With HSE06, we obtain for neutral antisite antimony on the phosphorus sublattice (Sb_{P}) in Al₅PSb₄ (Imm2) (70-atom cell) a calculated largest spacing between adjacent energy levels near the Fermi level of 1.438 eV and a calculated energy gap between occupied and unoccupied states of 1.438 eV.
With HSE06, we obtain for Co2WSi3 (P-4m2) a calculated largest spacing between adjacent energy levels near the Fermi level of 0.601 eV and a calculated energy gap between occupied and unoccupied states of 0.601 eV.
With HSE06, we obtain for neutral antisite vanadium on the tellurium sublattice in Cu₃S₂Te₂V (Cmm2) (32-atom cell) a calculated largest spacing between adjacent energy levels near the Fermi level of 0.843 eV, a calculated energy gap between occupied and unoccupied states of 0.843 eV, a total magnetization of the cell of 5 μB and a maximum local spin moment of 3.179 μB.
With HSE06, we obtain for oxygen at the nitrogen position (O_{N}) in HNRa (I4mm) (1 in 8) a calculated largest spacing between adjacent energy levels near the Fermi level of 1.439 eV and a calculated energy gap between occupied and unoccupied states of 0.000 eV.
Calculations on neutral interstitial cadmium (Cdᵢ) in Cd₂MgSeTe₂ (C2) (24-atom cell) with HSE06 yield a calculated largest spacing between adjacent energy levels near the Fermi level of 0.466 eV and a calculated energy gap between occupied and unoccupied states of 0.000 eV.
Calculations on a neutral interstitial hydrogen atom (Hᵢ) in BaCu₂GeS₄ (P3₁21) (24-atom cell) with DD-RSH-CAM yield a calculated largest spacing between adjacent energy levels near the Fermi level of 1.498 eV, a total magnetization of the cell of 1 μB and a maximum local spin moment of 0.276 μB. Measurements on undoped BaCu2GeS4 (P3121) find a band gap of 2.47 eV (powder).
With HSE06+D3(BJ), we obtain for chlorine at the sulfur position (Cl_{S}) in I₂SSb₂Se (Pm) (1 in 4) a calculated largest spacing between adjacent energy levels near the Fermi level of 1.329 eV and a calculated energy gap between occupied and unoccupied states of 0.000 eV.
Calculations on neutral antisite arsenic on the antimony sublattice (As_{Sb}) (site 3 of 4) in AsGa₄InSb₄ (Cm) (30-atom cell) with PBEsol0 (remark: doubtful: the k-mesh, or the interpolation on it, may be too coarse) yield a calculated largest spacing between adjacent energy levels near the Fermi level of 0.621 eV and a calculated energy gap between occupied and unoccupied states of 0.621 eV.
Calculations on Ga3AlSe2S2 (P3m1) with GW (G₀W₀@PBEsol) yield a calculated largest spacing between adjacent energy levels near the Fermi level of 2.018 eV and a calculated energy gap between occupied and unoccupied states of 2.018 eV.
Calculations on MgCd₃Zn₂O₆ (magnesium cadmium zinc oxide) (R3) with HSE06 yield a calculated largest spacing between adjacent energy levels near the Fermi level of 1.813 eV and a calculated energy gap between occupied and unoccupied states of 1.813 eV.
With r2SCAN+D3(BJ), we obtain for a neutral interstitial oxygen atom (Oᵢ) in As₂B₅PSb₂ (Imm2) (50-atom cell) a calculated largest spacing between adjacent energy levels near the Fermi level of 0.615 eV and a calculated energy gap between occupied and unoccupied states of 0.615 eV.
With HSE06, we obtain for neutral interstitial tin (Snᵢ) in Cd₆SnO₈ (cadmium tin oxide) (Fm3̄m) (30-atom cell) a calculated largest spacing between adjacent energy levels near the Fermi level of 1.077 eV and a calculated energy gap between occupied and unoccupied states of 0.000 eV.
Calculations on chromium at the silver position (Cr_{Ag}) (site 2 of 2) in Ag₃AsS₄ (Pmn2₁) (1 in 12) with HSE06 (remark: doubtful) yield a calculated largest spacing between adjacent energy levels near the Fermi level of 0.371 eV.
With HSE06, we obtain for lead at the mercury position (Pb_{Hg}) (site 2 of 4) in BiCl₅Hg₄S₂ (P2₁) (1 in 8) a calculated largest spacing between adjacent energy levels near the Fermi level of 2.865 eV and a calculated energy gap between occupied and unoccupied states of 2.865 eV. Experiment gives undoped BiCl5Hg4S2 (P21) a band gap of 2.52 eV (powder, diffuse reflectance).
Calculations on InSbSe (Cm) with r2SCANh yield a calculated largest spacing between adjacent energy levels near the Fermi level of 1.642 eV and a calculated energy gap between occupied and unoccupied states of 1.642 eV.
Calculations on neutral antisite cadmium on the zinc sublattice (Cd_{Zn}) (site 3 of 5) in Cd₃S₅Se₃Zn₅ (Cm) (32-atom cell) with r2SCAN+D3(BJ)-ATM yield a calculated largest spacing between adjacent energy levels near the Fermi level of 1.731 eV and a calculated energy gap between occupied and unoccupied states of 1.731 eV.
Calculations on nitrogen at the sulfur position (N_{S}) in Cu₂GeSSe₂ (Cm) (1 in 6) with HSE06 yield a calculated largest spacing between adjacent energy levels near the Fermi level of 1.133 eV and a calculated energy gap between occupied and unoccupied states of 0.000 eV.
Calculations on nitrogen at the oxygen position (N_{O}) (next to 1 Ge and 2 Ti) in GeO₄Ti (Pmmm) (1 in 24) with HSE06 yield a calculated largest spacing between adjacent energy levels near the Fermi level of 2.614 eV, a calculated energy gap between occupied and unoccupied states of 2.614 eV, a total magnetization of the cell of 1 μB and a maximum local spin moment of 0.690 μB.
With HSE06, we obtain for As₃Ga₅InP₃ (P3m1) a calculated largest spacing between adjacent energy levels near the Fermi level of 1.089 eV and a calculated energy gap between occupied and unoccupied states of 1.089 eV.
With M08-SO, we obtain for aluminum at the gallium position (Al_{Ga}) (site 2 of 4) in As₆Ga₇N (I4̄m2) (1 in 14) a calculated largest spacing between adjacent energy levels near the Fermi level of 2.632 eV and a calculated energy gap between occupied and unoccupied states of 2.632 eV.
With HSE06, we obtain for chromium at the yttrium position (Cr_{Y}) in M-O₄TaY (C2/c) (1 in 4) a calculated largest spacing between adjacent energy levels near the Fermi level of 4.317 eV, a calculated energy gap between occupied and unoccupied states of 4.317 eV, a total magnetization of the cell of 3 μB and a maximum local spin moment of 2.877 μB. Measurements on undoped O4TaY (C2/c) find an optical gap of 5.0 eV (single crystal, absorption edge from Tauc plots of polarized transmittance).
With r2SCAN, we obtain for As substituting for P (site 2 of 6) in GaB2P3 (Cm) (1 in 12) a calculated largest spacing between adjacent energy levels near the Fermi level of 0.549 eV and a calculated energy gap between occupied and unoccupied states of 0.549 eV.
With HSE06+D3(BJ), we obtain for neutral antisite bismuth on the selenium sublattice (Bi_{Se}) (site 2 of 2) in BiHO₆Se₂ (Cmc2₁) (60-atom cell) a calculated largest spacing between adjacent energy levels near the Fermi level of 3.360 eV, a calculated energy gap between occupied and unoccupied states of 1.066 eV, a total magnetization of the cell of 1 μB and a maximum local spin moment of 0.185 μB.
Calculations on Cd₄S₃Se (P4̄m2) with BLYP yield a calculated largest spacing between adjacent energy levels near the Fermi level of 0.818 eV and a calculated energy gap between occupied and unoccupied states of 0.818 eV.
Calculations on germanium at the indium position (Ge_{In}) in AgIn₂SbTe₂ (Cm) (1 in 12) with HSE06 yield a calculated largest spacing between adjacent energy levels near the Fermi level of 0.267 eV and a calculated energy gap between occupied and unoccupied states of 0.000 eV.
Calculations on indium at the gallium position (In_{Ga}) (site 3 of 6) in AlAsGa₆P₆ (R3m) (1 in 18) with r2SCAN+D4+SOC yield a calculated largest spacing between adjacent energy levels near the Fermi level of 1.494 eV and a calculated energy gap between occupied and unoccupied states of 1.494 eV.
Calculations on I substituting for Te (site 5 of 6) in Cd3Zn5Te8 (Pmm2) (1 in 16) with TM yield a calculated largest spacing between adjacent energy levels near the Fermi level of 1.135 eV and a calculated energy gap between occupied and unoccupied states of 0.000 eV.
With DD-r2SCANH, we obtain for rhombohedral Bi₂Te₃ (R3̄m) a calculated largest spacing between adjacent energy levels near the Fermi level of 0.898 eV and a calculated energy gap between occupied and unoccupied states of 0.898 eV. As measured, it has a band gap of 0.17 eV (rhombohedral tetradymite).
With HISS, we obtain for tin at the nickel position (Sn_{Ni}) in trirutile NiO₆Ta₂ (1 in 4) a calculated largest spacing between adjacent energy levels near the Fermi level of 3.634 eV, a total magnetization of the cell of 4 μB and a maximum local spin moment of 1.779 μB.
With r2SCAN0, we obtain for a neutral sulfur vacancy (V_{S}) (site 6 of 6) in S₆TeZn₇ (R3m) (42-atom cell) a calculated largest spacing between adjacent energy levels near the Fermi level of 1.702 eV and a calculated energy gap between occupied and unoccupied states of 1.702 eV.
Calculations on gold at the tin position (Au_{Sn}) in Sr₃Sn₂O₇ (strontium tin oxide) (Cmcm) (1 in 4) with PBEsol (remark: doubtful: the cell's symmetry or starting geometry may have kept it from a lower structure) yield a calculated largest spacing between adjacent energy levels near the Fermi level of 0.901 eV and a calculated energy gap between occupied and unoccupied states of 0.000 eV.
With HSEsol, we obtain for Se₅TeY₄ (C2/m) a calculated largest spacing between adjacent energy levels near the Fermi level of 0.919 eV and a calculated energy gap between occupied and unoccupied states of 0.919 eV.